Calculations on rhombohedral LaNiO₃ with r2SCAN+U yield a volume of 11.4 Å³ per atom. Experiment gives it a volume of 11.25 Å³/atom (diffraction).
Calculations on BaAu₅ in R32, no. 155 with DFT (r2SCAN) yield a volume of 23.3 Å³ per atom. In the lab, BaAu5 (P6/mmm) shows a volume of 21.23 Å³/atom (diffraction).
With r2SCAN+rVV10, we obtain for K₃ScSb₂Se₆ in C2/m, no. 12 a volume of 27.8 Å³ per atom.
With DFT (r2SCAN), we obtain for Y₃AsS₂ in P3̄m1, no. 164 a volume of 22.3 Å³ per atom.
Calculations on La₆Rh₂IrN in R3, no. 146 with DFT (r2SCAN) yield a volume of 27.8 Å³ per atom.
Calculations on Ta₅NbC₄ in C2/m, no. 12 with DFT (r2SCAN) yield a volume of 12.9 Å³ per atom.
Calculations on Hf2InP in R3m with DFT (r2SCAN) yield a volume of 20.6 Å³ per atom.
With DFT (r2SCAN), we obtain for AgW3O9F in Cc a volume of 13.4 Å³ per atom.
Calculations on Zn₂CoPoO₆ in C2/c, no. 15 with r2SCAN+U yield a volume of 12.1 Å³ per atom.
Calculations on Mn₃Pt in Pmmn, no. 59 with DFT (r2SCAN) yield a volume of 14.6 Å³ per atom. In experiments on Mn3Pt (Pm-3m), the volume is 14.08 Å³/atom (diffraction).
With DFT (r2SCAN), we obtain for Na3Y3US8 in R-3m a volume of 24.4 Å³ per atom.
Calculations on BaSnRuO₆ in P3̄1c, no. 163 with DFT (r2SCAN) yield a volume of 15.6 Å³ per atom.